First-principles data

DFT (PBEsol) run on Zr2SiN4 (Imma, orthorhombic) finished: computed minimum vertical band gap = 0.955 eV
DFT (PBE) run on Cr2HfCN2 (I4/mmm, tetragonal), at the lattice parameters of Ti2HfCN2 finished: density of states N(E) averaged over approximately EF ± 0.2 eV = 0.521 states/eV per atom, spin polarization near the Fermi level = 66.13 %, largest local magnetic moment (spin contribution) = 2.657 Bohr magnetons
hybrid DFT (HSE06) run on La4Ti3O12 (R-3), -2.25% biaxial strain in the (0001) plane finished: computed minimum vertical band gap = 4.665 eV; vs observed: unstrained La4Ti3O12 (R-3): band gap = 3.95 eV (powder, diffuse reflectance onset)
DFT (r2SCAN) run on strontium copper antimonide SrCuSb (P6_3/mmc, hexagonal) finished: lowest zone-center optical phonon frequency (negative if imaginary) = 65.66 cm⁻¹
DFT (PBE) run on ordered Sn0.5Si0.5O2 (Cmmm, orthorhombic), -0.5% [100] uniaxial strain finished: unit cell dimension a = 6.296 Å, b-axis length = 6.504 Å, unit-cell parameter c = 2.986 Å, density = 5.725 g/cm^3, average distance from each atom to its closest neighbor = 1.850 Å, shortest center-to-vertex distance in the Si coordination polyhedron = 1.767 Å
rev-vdW-DF2 run on ordered RbSrCl1.5I1.5 (Pmmm, orthorhombic) finished: B0 = 18 GPa
DFT (r2SCAN) run on La-In compound La2In (P6_3/mmc, hexagonal) finished: unit cell dimension a = 5.638 Å, unit-cell parameter c = 7.163 Å, density = 6.614 g/cm^3, average distance from each atom to its closest neighbor = 3.364 Å, shortest center-to-vertex distance in the In coordination polyhedron = 3.255 Å, first-shell In bond distance (max.) = 3.715 Å; vs observed: a = 5.636, c = 7.065 Å (powder)
DFT (PBE) run on GeSe2 (I-42d), +3% uniaxial strain along [001] finished: unit cell dimension a = 5.943 Å, unit-cell parameter c = 9.941 Å, density = 4.362 g/cm^3, average distance from each atom to its closest neighbor = 2.404 Å, shortest center-to-vertex distance in the Se coordination polyhedron = 2.404 Å, first-shell Se bond distance (max.) = 2.404 Å; vs observed: unstrained GeSe2 (I-42d): a = 5.731, c = 9.691 Å (powder X-ray diffraction); unstrained GeSe2 (layered, α-GeS2 type, P21/c): density = 4.39 g/cm³